Computed values

Within r2SCAN, rock-salt scandium monoselenide is found to have a V/N of 20 Å3/atom. Experimentally, it has a volume of 20.09 Å³/atom (diffraction).